DFT results

compound & symmetry & case & method & theoretical smallest direct gap [eV] & observed \\
\hline
lead hafnate (PbHfO3) & R3m & +2% biaxial strain in the (0001) plane & HSE & 4.067 & unstrained PbHfO3 (perovskite, Pbam): band gap = 3.4 eV (optical measurement) \\
Na2YAuF6 & Fm-3m & - & HSE & 2.769 & - \\
ordered Sn0.2Si0.8C & P3m1 & +0.75% biaxial strain in the (0001) plane & HSE06@PBE & 3.444 & - \\
silica (SiO2) & C2221 & +1% biaxial strain in the (001) plane & HSE06@PBE & 7.469 & unstrained SiO2 (P42/mnm): optical gap = 8.75 eV (single crystal, 290 K, optical absorption threshold) \\
TaNbV2O10 & Pm & at 5 GPa & revPBE & 1.861 & - \\
ordered Mg0.5Hg0.5Se & Pm & - & HSE06@PBE & 1.340 & - \\
HgCd2S2Se & P3m1 & - & PBEsol0 & 1.510 & - \\
ordered WS1.75Se0.25 & Pm & -2.4% biaxial strain in the (001) plane, other dimensions held & DFT-LDA & 1.206 & - \\
calcium titanate (CaTiO3) & Pm-3m & on the lattice of SrTiO3 & GGA-PBE & 2.292 & unstrained CaTiO3 (orthorhombic perovskite, Pnma): smallest direct gap = 3.5 eV (Gamma-Gamma, approximate) \\
Mg3H4O5 & P-3m1 & +2.4% uniaxial strain along [1-100] & PBE0 & 6.393 & - \\
GaNbC2 & P63mc & +1.5% biaxial strain in the (11-20) plane & WC & 0.639 & - \\
3C-silicon carbide & F-43m & +3% biaxial strain in the (001) plane, other dimensions held & GW (G0W0 from PBEsol) & 5.420 & unstrained SiC (3C, F-43m): smallest direct gap = 5.8 eV (X5v-X1c critical point transition, assigned with band calculation, reflectivity) \\
ordered In0.25Ga0.25Al0.5Sb & Cm & - & HSE06@PBE & 1.068 & - \\
germanium carbide (GeC) & R-3m & - & PBE0@PBE & 3.421 & - \\
In3P2As & I-4m2 & -1.6% biaxial strain in the (100) plane & HSE & 1.084 & - \\
layered Li2MnO3 & C2/m & -1.5% biaxial strain in the (001) plane & vdW-DF & 1.925 & unstrained Li2MnO3 (C2/m): optical gap = 2.03 eV (roughly, at an unstated temperature, from the optical absorption edge) \\
GST124 (GeSb2Te4) & - & 2D slab & GGA-PBE & 0.545 & - \\
Na3H6NbO7 & R3 & - & r²SCAN & 5.378 & - \\
ordered Ga0.5Al0.5N & P3m1 & +1.5% biaxial strain in the (10-10) plane, other dimensions held & DFT-LDA & 2.604 & - \\
ordered AlP0.25As0.5Sb0.25 & Amm2 & - & HSE & 1.462 & - \\
sulfur dioxide (SO2) & Pmc21 & - & HSE06@PBE & 5.801 & - \\
Ga4TeSe3 & P3m1 & - & PBE+D3(BJ) & 0.450 & - \\
InGaO3 & R-3 & +2% biaxial strain in the (0001) plane & HSE06@PBE & 2.868 & unstrained InGaO3 (β-Ga2O3 type, C2/m): band gap = 3.3 eV (approximate) \\
zinc-blende Si0.5Ge0.5 & - & +1.2% biaxial strain in the (110) plane & HSE & 1.851 & - \\
Ba2ZrTiO6 & P4/mmm & +0.75% shear strain between [001] and [100] & GGA-PBE & 2.339 & - \\
Li5AgO2S & P4/mmm & +0.75% uniaxial strain along [100] & PBE0@PBE & 4.296 & - \\
MgScAlO4 & R3m & +1.6% uniaxial strain along [11-20], other dimensions held & GGA-PBEsol & 4.183 & - \\
ordered Zr0.5Ti0.5O2 & P-4m2 & - & HSE & 3.972 & Zr0.5Ti0.5O2 (alloy, Pbcn): band gap = 3.65 eV (diffuse reflectance at room temperature) \\
Ga5AlP6 & Cm & -1% uniaxial strain along [010] & HSE06@PBE & 2.456 & - \\
Zr3SiO8 & P4/mmm & at 4.5 GPa & B3LYP+D3(BJ) & 2.792 & - \\
thortveitite-type indium germanate & C2/m & at 15 GPa & HSE06@PBE & 4.364 & In2Ge2O7 (C2/m) at ambient pressure: band gap = 4.43 eV \\
ideal β-cristobalite germanium dioxide & - & - & HSE06@PBE & 4.489 & GeO2 (rutile, P42/mnm): band gap = 4.68 eV (10 K, optical absorption) \\